Computed values

DFT-r2SCAN run on Pd3Pt3Y2 (#47), +3% (001) biaxial strain finished: lattice parameter a = 4.183 Å, b-axis length = 4.218 Å, unit cell dimension c = 7.983 Å, volumetric mass density = 12.76 g/cc, average nearest-neighbor distance = 2.890 Å, shortest Pd–X distance (X in the first shell) = 2.886 Å
SCAN+rVV10 run on HInS (#6), under uniaxial strain of -1% in the [001] direction finished: theoretical bandgap = 2.08 eV
DFT-r2SCAN run on KMn3O6 (C2/m) finished: theoretical bandgap = 0.00 eV
DFT-r2SCAN run on Pt2SnSi2 (P63/mmc) finished: lattice parameter a = 4.057 Å, unit cell dimension c = 12.37 Å, volumetric mass density = 10.64 g/cc, average nearest-neighbor distance = 2.472 Å
rVV10 run on C10H14MgN4O8 (#2), +1.5% (001) biaxial strain finished: cell volume per atom = 9.5 Å3/atom [observed: unstrained C10H14MgN4O8 (P-1): volume 9.69 Å³/atom (293 K, diffraction)]
PET-OMAD-S (machine-learned potential) run on MoNb3Ru2 (#123), under uniaxial strain of +0.75% in the [001] direction finished: cell volume per atom = 15.8 Å3/atom
r2SCAN+D3(BJ) run on C3Te2 (Cmce) (remark: doubtful) finished: cell volume per atom = 25.9 Å3/atom
MACE-MPA-0 (machine-learned potential) run on Ag2Se2SiTe2Zn (#5) (remark: without LO-TO splitting) finished: highest optical phonon frequency at Γ = 346 1/cm
DFT-r2SCAN run on AsB6P5 (#8), shear strain of +1.12% between the [001] and [010] directions finished: directionally averaged hole effective mass (harmonic mean) = 0.265 m0, energy relative to the unstrained structure = 0.810 meV/atom, shear component of the stress tensor = 1.936 GPa
DFT (LDA) run on SrMoW5S8 (P1) finished: density of states within about 0.4 eV of the Fermi energy = 0.419 states/eV per atom
SevenNet-l3i5 (machine-learned potential) run on GeNTi2 (#194) finished: cell volume per atom = 12.9 Å3/atom
PBEsol+D3 run on O3SiZn ilmenite, +2% biaxial (10-10) strain at constant perpendicular cell length (remark: doubtful) finished: directionally averaged hole effective mass (harmonic mean) = 1.775 m0
SCAN run on CaP2O4 (I4/mmm) finished: E_form = -1.78 eV per atom
HISS+SOC run on Bi2Fr9Sb (#71) finished: theoretical bandgap = 0.00 eV
r2SCAN+D3(BJ) run on C3H6O (#14), pressure: 3 GPa (remark: doubtful) finished: directionally averaged hole effective mass (harmonic mean) = 4.355 m0
SCAN run on CdZn5Se2Te4 (P3m1), on the lattice of MgZn5Se2Te4 finished: directionally averaged hole effective mass (harmonic mean) = 0.308 m0